First-principles data

formula & symmetry & system & theory & remark & result & measured \\
\hline
2H-copper aluminum oxide & P6$_3$/mmc, hexagonal & - & GGA-PBEsol & - & static dielectric constant 9.5 & CuAlO2 (R-3m): static permittivity 5.5 (single crystal, along c, polarized infrared reflectance) \\
Sn$_2$Zr$_2$S$_7$Se & P3m1, trigonal & external pressure of 0.5 GPa & r²SCAN+D3(BJ) & - & change in volume -1.658 % & - \\
iron antimonate & F222, orthorhombic & +0.8% (100) biaxial strain & PBE+U & - & largest spin moment on one atom 4.225 μB & - \\
SnC$_5$Si$_2$ & P3m1, trigonal & - & PET-OMat-S (machine-learned potential) & - & lowest optical phonon at the zone centre (negative if imaginary) 76.10 cm⁻¹ & - \\
rock-salt lanthanum antimonide & - & -1% (001) biaxial strain & WC+SOC & - & theoretical band gap 0.00 eV & unstrained LaSb (NaCl type, Fm-3m): band gap 0 eV (a metal, no gap) \\
Mn$_2$Na$_2$PAs & P4mm, tetragonal & in the ferromagnetic phase & AM05 & - & magnetic moment 0.49 μB per atom & - \\
chromium nitride & P$\bar{6}$m2, hexagonal & - & GGA-PBE & - & volume 8.1 Å³ per atom & CrN (Fm-3m): volume 8.92 Å³/atom (diffraction) \\
beta-Zn$_2$BaAs$_2$ & I4/mmm, tetragonal & - & GGA-PBE & - & density 5.880 g/cm³; mean distance to the nearest neighbour 2.770 Å; lattice constant a 4.158 Å; lattice constant c 13.65 Å; mean distance from the Zn site to its 4 nearest neighbours 2.593 Å & a = 4.12, c = 13.578 Å (powder, XRD) \\
MoTiN & P3m1, trigonal & - & GGA-PBEsol & - & elastic Debye temperature 616.7 K & - \\
ReSTe & R3m & - & r²SCAN+rVV10 & doubtful: it includes the strain energy of another functional's geometry & formation energy -0.06 eV per atom & - \\
ordered Al$_{0.75}$Ga$_{0.25}$P & Cm, monoclinic & +3.6% strain along the [010] axis, no transverse cell relaxation & PET-MAD-S 1.6 (machine-learned potential) & - & energy relative to the unstrained cell 11.90 meV/atom; uniaxial stress, positive in tension 5.060 GPa & - \\
LiAg$_2$Cl$_2$Br & P3m1, trigonal & +1.5% (0001) biaxial strain & GGA-PBEsol & - & lattice constant a 3.904 Å; lattice constant c 9.215 Å; density 5.098 g/cm³; mean distance to the nearest neighbour 2.691 Å; shortest distance from Cl to its first shell of neighbours 2.609 Å; longest distance from Cl to its first shell of neighbours 2.750 Å & - \\